Simulation summary

At the HISS level, TiRuFeGe (space group F-43m, no. 216) shows a theoretical bandgap of 1.71 eV.

At the optB88-vdW level, Ca2La2Rh (space group P4/mmm, no. 123) shows a volume of 36.1 Å^3/atom.

According to PBEsol, Hf2TaNbC4 (space group Pmm2, no. 25) has a volume of 11.5 Å^3/atom.

According to PBEsol, sodium iodate (NaIO3) (space group R3m, no. 160) has a volume of 17.0 Å^3/atom. When NaIO3 (Pna21) is measured, the volume is 14.94 Å³/atom (diffraction).

According to MACE-MPA-0 (machine-learned potential), Ca2CuO4 (space group I4/mmm, no. 139) has a wavenumber of the lowest-lying optical phonon at the Brillouin zone centre (negative if imaginary) of 103.2 cm⁻¹.

According to r²SCAN, ScZrZnCd (space group I4/mmm, no. 139) (with the lattice vectors of YZrZnCd) has an electronic density of states near the Fermi level (within about 0.2 eV) of 1.004 states/eV per atom.

At the HSE06 level, Rh3Ge2 (space group P-3m1, no. 164) shows a formation energy from the elements of -0.73 eV/atom.

At the HSE06 level, TaAu (space group Cmme, no. 67) shows a volume of 17.6 Å^3/atom.